1. hexagonal Co$_3$Ir$_3$W$_2$ (P-6m2), +1.5% biaxial strain in the (11-20) plane: PBEsol volume 13.2 Å³ per atom
2. orthorhombic Hf$_3$Rh (Cmcm): r2SCAN+SOC volume 19.8 Å³ per atom
3. SrB2Te4 (I422): PBEsol volume 27.3 Å³ per atom
4. tetragonal CdSeSnTe (P4/mmm): r2SCAN volume 27.7 Å³ per atom
5. monoclinic Ca$_2$O$_8$Pb$_3$ (C2/m): r2SCAN volume 15.4 Å³ per atom
6. kyanite (Al$_2$O$_5$Si), -0.8% uniaxial strain along [100]: PBEsol volume 9.2 Å³ per atom; vs experiment: unstrained Al2O5Si (P-1): volume 9.17 Å³/atom (diffraction)
7. orthorhombic Al$_3$MoRu$_4$ (Cmmm), Cmmm order with 33% unlike pairs: PET-MAD-S 1.6 (machine-learned potential) volume 13.7 Å³ per atom
8. beta-NiZn (Pm-3m): PET-OMat-S (machine-learned potential) volume 12.0 Å³ per atom; vs experiment: volume 12.30 Å³/atom (diffraction)